At the PBEsol level, rutile SnO2 (cell parameters taken from ZrO2) shows a nearest-neighbor distance averaged over all atoms of 2.093 Å and a mean distance between the tin site and the 6 closest atoms of 2.098 Å.
At the vdW-DF-cx level, Sr2RuS4 [I4/mmm, no. 139] (at a pressure of 4 GPa) shows an electronic DOS in a window of about ±0.2 eV centered on the Fermi energy of 0.649 states/eV per atom.
At the WC level, Cu2SiTe3 [Cm, no. 8] (remark: doubtful: it includes the strain energy of another functional's geometry) shows a formation energy from the elements of 0.14 eV atom⁻¹.
According to PBEsol, CsUAgSe3 [Cmcm] has a calculated bandgap energy of 0.00 eV.
At the rev-vdW-DF2 level, CaIr2In7 [I4/mmm] shows an electronic DOS in a window of about ±0.2 eV centered on the Fermi energy of 0.557 states/eV per atom.
As measured, C2N2S3 (Pnma) has a volume of 19.37 Å³/atom (diffraction). According to PET-OMat-S+D3(BJ) (machine-learned potential), C2N2S3 [Pnma] (remark: doubtful: it relaxed to a cell whose proportions differ from the given one's by over 8%) has a volume per atom of 18.7 Å3/atom.
At the SG4 level, Hg2SiSe4 [I-42m, no. 121] shows an incompressibility of 29 GPa.
At the PBEsol level, Li2ThBi2 [P-3m1] shows a volume per atom of 27.6 Å3/atom.
At the PET-MAD-S 1.6 (machine-learned potential) level, ordered In0.25Ga0.75P0.25Sb0.75 [Pmm2, no. 25] shows a volume per atom of 27.9 Å3/atom.
According to r2SCAN, Co2Fe2Ni3 [Cm] has a magnetization M of 1.64 μB per atom.
According to SevenNet-0 (machine-learned potential), Sr2ZrPbO6 [C2/m, no. 12] has an incompressibility of 124 GPa.
According to PET-OMat-S (machine-learned potential), Fe3MnNi12 [P4/mmm, no. 123] has an incompressibility of 166 GPa.
According to PBEsol, L12 Fe3Pt [Pm-3m] (+1.5% uniaxial strain along [110]) (remark: doubtful: the cells may differ in a second way, such as a distortion that only some of them made, so their differences needn't come from the stated change) has an electronic DOS in a window of about ±0.2 eV centered on the Fermi energy of 1.105 states/eV per atom.
According to OFR2, InGa2 [I4/mmm, no. 139] has an electronic DOS in a window of about ±0.2 eV centered on the Fermi energy of 0.414 states/eV per atom and a mean Fermi speed of 13.37 10⁵ m/s.
At the LDA level, ζ-FeZn13 ((001) in-plane biaxial strain of +1.2%) shows an electronic DOS in a window of about ±0.4 eV centered on the Fermi energy of 0.287 states/eV per atom.
Experiment gives unstrained Se (P3121) a refractive index of 2.79 (single crystal, at 1060 nm, in the basal plane, 293 K). According to SCAN+rVV10, trigonal Se [P3_121, no. 152] (applied [11-20]–[0001] shear of +4.5%) (remark: doubtful: it relaxed to a cell whose proportions differ from the given one's by over 8%) has a strong-absorption onset (α = 10 μm⁻¹) of 1.621 eV, a 589 nm reflectivity of 34.87 %, a RI at 589 nm of 3.778, an absorption index k at 589 nm of 0.609, a RI at 193 nm of 1.646 and an absorption index k at 193 nm of 1.278.